We ran LDA on L10 FeNi (P4/mmm) (remark: without LO-TO splitting) and found that its highest zone-center phonon is 301 cm⁻¹.
When TiPd5Sb (P4/mmm) is calculated with r2SCAN, the phonon-limited resistivity at 300 K is 43.4 μΩ cm.
When Zn2ScSbO6 (R3) is calculated with DD-RSH-CAM, the theoretical band gap is 5.96 eV.
We ran r2SCAN on otavite (cadmium carbonate) (under 1.5 GPa) and found that its change in volume is -1.441 %.
When AuAsTe4 (C2/m) (uniaxially strained by +0.75% along [100]) is calculated with WC, the density of states within about 0.2 eV of the Fermi level is 0.508 states/eV per atom, the energy relative to the unstrained cell is 0.175 meV/atom and the uniaxial stress, positive in tension is 0.246 GPa.
When KLi2F3 (Immm) (+1.6% biaxial strain in the (010) plane) is calculated with LDA (VWN), the theoretical band gap is 6.76 eV.
When SbN9 (R-3) (under 6 GPa) is calculated with ωB97X, the theoretical band gap is 7.32 eV.
When ordered Hf0.5Zr0.5Mo (P4/mmm) (fixed HfTaMo2 cell) is calculated with PBEsol, the phonon-limited resistivity at 300 K is 25.8 μΩ cm.
We ran HSE06 on BiCuNa2 (Cmcm) and found that its theoretical band gap is 0.96 eV.
When Ga2SSe2 (I41md) is calculated with r2SCAN, the lattice constant a is 7.006 Å, the lattice constant c is 11.27 Å, the density is 3.957 g/cm³ and the mean distance to the nearest neighbour is 2.306 Å.
When AuGaTe2 (P1) (+1% biaxial strain in the (001) plane, other dimensions held) is calculated with rVV10 (remark: without LO-TO splitting), the highest zone-center phonon is 216 cm⁻¹.
When Al5NP4 (Imm2) is calculated with PET-MAD-S 1.6 (machine-learned potential), the shear modulus (Hill average) is 58.50 GPa, the Young's modulus (Hill average) is 145.5 GPa, the Poisson's ratio (Hill average) is 0.244, the Vickers hardness (empirical estimate) is 8.833 GPa, the longitudinal speed of sound in a polycrystal is 8.304 km/s and the transverse speed of sound in a polycrystal is 4.833 km/s.
When Ga4HgZnPd2La2 (C222) is calculated with r2SCAN (remark: doubtful: the cell and its end members may not have kept one structure), the energy of mixing from LaPdZnGa2 and LaPdHgGa2 in the I-4m2 structure is -4.702 meV/atom.
When AuNi2Si (P4/mmm) is calculated with LDA, the formation energy is -0.22 eV per atom.
We ran SevenNet-0 (machine-learned potential) on BiBaAs (P2_1/m) (remark: doubtful) and found that its bulk modulus is 32 GPa.
We ran HSE12 on 3R-silver aluminate (under 1.5 GPa) and found that its theoretical band gap is 3.34 eV. Experiment gives AgAlO2 (3-layer polytype, R-3m) at ambient pressure a band gap of 3.2 eV (powder, diffuse reflectance).